First-principles data

crystal; space group; functional; remark; result; measured
Mn4Fe3ZnC2; I4/mmm; r²SCAN; -; "largest atomic moment 3.14 μB; magnetisation 2.00 T; size of the spin polarisation at Fermi level 7 %; lead of parallel spins over the best other order 39 meV per magnetic atom"; -
scheelite CrLuO4; -; r²SCAN; -; "largest atomic moment 0.77 μB; magnetisation 0.00 T; lead of parallel spins over the best other order -1 meV per magnetic atom"; -
BaMnAgSb2; I-4m2; GGA-PBE; -; "largest atomic moment 3.86 μB; magnetisation 0.34 T; size of the spin polarisation at Fermi level 92 %; lead of parallel spins over the best other order 62 meV per magnetic atom"; -
FeKI4; P4/nbm; r²SCAN; -; "largest atomic moment 3.71 μB; magnetisation 0.00 T; lead of parallel spins over the best other order -27 meV per magnetic atom"; -
MoFeRa2O6; P-6m2; r²SCAN; -; "largest atomic moment 3.60 μB; magnetisation 0.31 T; size of the spin polarisation at Fermi level 100 %; lead of parallel spins over the best other order 15 meV per magnetic atom"; -
RhFe7N2; Fm-3m; r²SCAN; -; "largest atomic moment 3.10 μB; magnetisation 2.11 T; size of the spin polarisation at Fermi level 69 %; lead of parallel spins over the best other order 75 meV per magnetic atom"; -
FeLiCs2O4; I-4; r²SCAN+rVV10; the magnetic order is undecided; "largest atomic moment 2.08 μB; magnetisation 0.25 T; lead of parallel spins over the best other order 0.0 meV per magnetic atom"; -
WCrCl6; P2/m; r²SCAN+U+rVV10; -; "largest atomic moment 2.78 μB; magnetisation 0.00 T; lead of parallel spins over the best other order -8 meV per magnetic atom"; -
FeGeAs2; I-42d; r²SCAN; -; "largest atomic moment 3.04 μB; magnetisation 0.00 T; size of the spin polarisation at Fermi level 0.0 %; lead of parallel spins over the best other order -208 meV per magnetic atom"; -
V2ZrMnO8; I-4m2; r²SCAN+U; -; "largest atomic moment 4.27 μB; magnetisation 0.00 T; lead of parallel spins over the best other order -2 meV per magnetic atom"; -
MnCsPO4; P-3; r²SCAN; -; "largest atomic moment 4.00 μB; magnetisation 0.00 T; lead of parallel spins over the best other order -5 meV per magnetic atom"; -
RhPdLiF6; P-31c; r²SCAN; -; "largest atomic moment 1.39 μB; magnetisation 0.00 T; lead of parallel spins over the best other order -21 meV per magnetic atom"; -
CoRe7N2; C2/m; r²SCAN; the magnetic order is undecided; "largest atomic moment 1.84 μB; magnetisation 0.00 T; size of the spin polarisation at Fermi level 0.0 %; lead of parallel spins over the best other order -1 meV per magnetic atom"; -
MnB2O4; I422; r²SCAN+U; -; "largest atomic moment 4.46 μB; magnetisation 0.00 T; lead of parallel spins over the best other order -17 meV per magnetic atom"; -
U2Ca4O9; Cc; r²SCAN; -; "largest atomic moment 0.88 μB; magnetisation 0.00 T; lead of parallel spins over the best other order -3 meV per magnetic atom"; -
Ti3Te4; R-3m; r²SCAN+rVV10; -; "largest atomic moment 1.05 μB; magnetisation 0.00 T; size of the spin polarisation at Fermi level 0.0 %; lead of parallel spins over the best other order -1 meV per magnetic atom"; -
K2Cu3FeS4; P42/nnm; r²SCAN; -; "largest atomic moment 3.41 μB; magnetisation 0.00 T; lead of parallel spins over the best other order -29 meV per magnetic atom"; K2Cu3FeS4 (tetragonal ThCr2Si2 type, I4/mmm): ordered moment 3.06 μB (for Fe, 1.7 K, neutron powder diffraction)
Ru3Sr4O12; R-3; r²SCAN; -; "largest atomic moment 1.41 μB; magnetisation 0.10 T; size of the spin polarisation at Fermi level 100 %; lead of parallel spins over the best other order -89 meV per magnetic atom"; -
MnVO4; I41md; r²SCAN+U; -; "largest atomic moment 2.73 μB; magnetisation 0.81 T; lead of parallel spins over the best other order 21 meV per magnetic atom"; -
lithium manganese oxide; Pmc21; r²SCAN+U; the magnetic order is undecided; "largest atomic moment 3.32 μB; magnetisation 1.20 T; lead of parallel spins over the best other order 1 meV per magnetic atom"; -
tantalum ditelluride; Cm; r²SCAN+rVV10; -; "largest atomic moment 0.31 μB; magnetisation 0.05 T; size of the spin polarisation at Fermi level 69 %; lead of parallel spins over the best other order 0.0 meV per magnetic atom"; -
Ti3Fe4Ge4; Immm; r²SCAN; -; "largest atomic moment 2.38 μB; magnetisation 0.00 T; size of the spin polarisation at Fermi level 0.0 %; lead of parallel spins over the best other order -21 meV per magnetic atom"; -
CeLuNp2O6; R3; r²SCAN; -; "largest atomic moment 3.29 μB; magnetisation 0.00 T; lead of parallel spins over the best other order -9 meV per magnetic atom"; -
Mn4NBr5; P-1; r²SCAN+U+rVV10; -; "largest atomic moment 4.23 μB; magnetisation 0.00 T; lead of parallel spins over the best other order -127 meV per magnetic atom"; -
MnBeO2; Pna21; HSE; -; "largest atomic moment 4.00 μB; magnetisation 0.00 T; lead of parallel spins over the best other order -169 meV per magnetic atom"; -
AlSc2FeO6; P-6m2; r²SCAN+U; -; "largest atomic moment 3.79 μB; magnetisation 0.00 T; lead of parallel spins over the best other order -239 meV per magnetic atom"; -
CsMo3O8; P-3m1; r²SCAN; -; "largest atomic moment 1.38 μB; magnetisation 0.00 T; lead of parallel spins over the best other order -62 meV per magnetic atom"; -
RhGdO3; Pnma; r²SCAN; -; "largest atomic moment 6.84 μB; magnetisation 0.00 T; lead of parallel spins over the best other order -1 meV per magnetic atom"; -
Cr4Ge3F24; R-3; r²SCAN+U+rVV10; -; "largest atomic moment 2.40 μB; magnetisation 0.20 T; lead of parallel spins over the best other order -3 meV per magnetic atom"; -
Mn2O3F; Cmcm; r²SCAN+rVV10; -; "largest atomic moment 3.19 μB; magnetisation 0.00 T; lead of parallel spins over the best other order -16 meV per magnetic atom"; -
PdFeCl4; C2/c; r²SCAN+U; the magnetic order is undecided; "largest atomic moment 3.62 μB; magnetisation 0.00 T; lead of parallel spins over the best other order 0.0 meV per magnetic atom"; -
Ir4U3Ge4; Immm; GGA-PBEsol; -; "largest atomic moment 1.59 μB; magnetisation 0.00 T; size of the spin polarisation at Fermi level 0.0 %; lead of parallel spins over the best other order -10 meV per magnetic atom"; -